Compound	Symmetry	System	expt.	Functional	Remark	Result
NbZn2Tl intermetallic	P4/mmm, tetragonal	-	-	optB88-vdW	-	ΔEf 0.13 eV/atom
YPd5Te	P4/mmm	-	-	BEEF-vdW	-	average volume per atom 19.2 A^3/atom
IrCoPbO6	P-31m	-	-	mBEEF	-	net spin moment 0.01 μB/atom
barium metasilicate (BaSiO3)	P212121, orthorhombic	-	refractive index = 1.67	SCAN0	-	optical absorption threshold at 10 per micron 8.470 eV; optical reflectivity at a wavelength of 589 nm 5.720 %; optical constant n at 589 nm 1.629; extinction coefficient κ (λ = 589 nm) 0.000; optical constant n at 193 nm 1.775; extinction coefficient κ (λ = 193 nm) 0.000
ZrCu2Sn intermetallic	P63/mmc, hexagonal	(0001) biaxial strain, ε = -3.6%	-	SOGGA	-	density of states within about 0.2 eV of the Fermi energy 0.189 states/eV per atom; energy relative to the unstrained structure 41.03 meV atom⁻¹; average in-plane stress (σxx + σyy)/2 (tensile > 0) -11.40 GPa
sodium lithium vanadium sulfide NaLiV2S4	P-3m1, trigonal	cell parameters taken from NaLiTa2S4	-	DFT-PBEsol	-	calculated band gap 0.28 eV
lead(II) sulfide (PbS)	P63mc, hexagonal	+2% biaxial strain in (0001), no Poisson relaxation	PbS (Fm-3m): electron mass = 0.16 m_e (300 K, n-type, 1-17e17 cm-3, apparent Faraday mass assuming spherical energy surfaces, Faraday rotation)	r2SCAN-L	-	electron band mass 0.24 m_0
pentacopper silicide (Cu5Si)	C2/m, monoclinic	-	-	DFT-PBEsol	-	density of states within about 0.2 eV of the Fermi energy 0.289 states/eV per atom
TaWFe2Co8 intermetallic	P-4m2, tetragonal	-	-	MACE-MPA-0 (machine-learned potential)	-	bulk modulus B0 252 GPa
TiNi2Al5 intermetallic	I4/mmm, tetragonal	-	-	DFT-HSE06	-	density of states within about 0.2 eV of the Fermi energy 0.177 states/eV per atom
ordered Hf0.8Zr0.2S2	C2/m, monoclinic	-	-	DFT (LDA)	doubtful	electron band mass 0.58 m_0
InCuSbTe4	Imma, orthorhombic	-	-	DFT-r2SCAN	-	Debye temperature from elastic constants 159.9 K
V2CTe	P63/mmc, hexagonal	-	-	DFT-PBEsol	-	density of states within about 0.2 eV of the Fermi energy 0.930 states/eV per atom; shear modulus (VRH average) 68.65 GPa; Young's modulus (Voigt–Reuss–Hill average) 180.6 GPa; C11 275.0 GPa; C12 96.36 GPa; C13 114.0 GPa
krypton (Kr)	Fm-3m, cubic	pressure: 2 GPa	-	DFT (LDA)	-	average volume per atom 32.1 A^3/atom
Al6N2P3As	P3m1, trigonal	-	-	DFT-PBEsol	-	ΔEf -0.55 eV/atom
CdAg2SiSe4	Pmn21, orthorhombic	-	-	MACE-MPA-0+D3(BJ) (machine-learned potential)	-	average volume per atom 25.4 A^3/atom
A15 PdV3	Pm-3n, cubic	+1% uniaxial deformation along [111]	unstrained PdV3 (A15, Pm-3n): band gap = 0 eV (a metal, no gap)	DFT-HSE06	-	calculated band gap 0.00 eV
sodium gold zirconium telluride NaAu3ZrTe4	P-42m, tetragonal	-	-	DFT-PBEsol	-	shear modulus (VRH average) 8.47 GPa; Young's modulus (Voigt–Reuss–Hill average) 24.03 GPa; C11 72.59 GPa; C12 40.35 GPa; C13 37.57 GPa
MgCo4Zn3	P4/mmm	-	-	DFT-r2SCAN	-	average volume per atom 12.6 A^3/atom
ordered W0.5Mo0.5O3	P3m1, trigonal	P3m1-ordered, unlike-pair fraction 67%	-	PET-OMAD-S (machine-learned potential)	-	average volume per atom 14.0 A^3/atom
Ru5Co7 intermetallic	P3m1, trigonal	-	-	DFT (LDA)	-	net spin moment 0.73 μB/atom
Ta2WMo5	I4/mmm	-	-	PET-MAD-S 1.6 (machine-learned potential)	-	shear modulus (VRH average) 96.91 GPa; Young's modulus (Voigt–Reuss–Hill average) 248.2 GPa; C11 315.2 GPa; C12 137.7 GPa; C13 115.6 GPa; C33 327.1 GPa
GaZnAsS	R3m, rhombohedral	(0001) biaxial strain, ε = -0.8%	-	DFT-PBEsol	-	average volume per atom 20.8 A^3/atom
In2Ni2Co2CdMg	P-4m2, tetragonal	-	-	PBEsol+DMFT	-	calculated band gap 0.00 eV
Co8Ni intermetallic	I4/mmm, tetragonal	-	-	DFT-PBEsol	-	lowest Γ-point phonon frequency excluding acoustic modes (imaginary reported as negative) 179.2 1/cm
Mg2TiGeO6	C2/m	-	-	MACE-MPA-0 (machine-learned potential)	-	bulk modulus B0 163 GPa
C6H14N4O4Te2	P-1, triclinic	-	-	r2SCAN+D3(BJ)	-	theoretical density 2.186 g/cc; average nearest-neighbor distance 1.173 Å; a-axis lattice constant 6.182 Å; lattice constant b 7.851 Å; c 8.539 Å; mean radius of the first coordination shell around the tellurium site 2.096 Å
α-AgGaO2	R-3m	+1.6% uniaxial strain along [0001]	unstrained AgGaO2 (Pna21): band gap = 2.19 eV (powder)	TASK	-	calculated min. direct gap 2.728 eV
potassium chromium selenide KCrSe2	R-3m, rhombohedral	-	-	PBEsol+DMFT	-	highest long-lived on-site d-electron moment in the paramagnetic (PM) phase 3.216 Bohr magnetons; max. instantaneous d moment 3.415 Bohr magnetons
Hg2Be3Se3Te2	Cm	-2% uniaxial strain along [010]	-	DFT-HSE06	-	calculated band gap 1.13 eV
mercury gallium bromide HgGaBr4	P-1, triclinic	-	-	HSE06+D3(BJ)	-	calculated band gap 3.35 eV
SiNH6F	R3m, rhombohedral	pressure: 2 GPa	-	HSE06+D3	-	a-axis lattice constant 4.489 Å; theoretical density 1.342 g/cc; average nearest-neighbor distance 1.294 Å; longest H–neighbour distance in the first coordination sphere 1.466 Å; volume change -9.694 %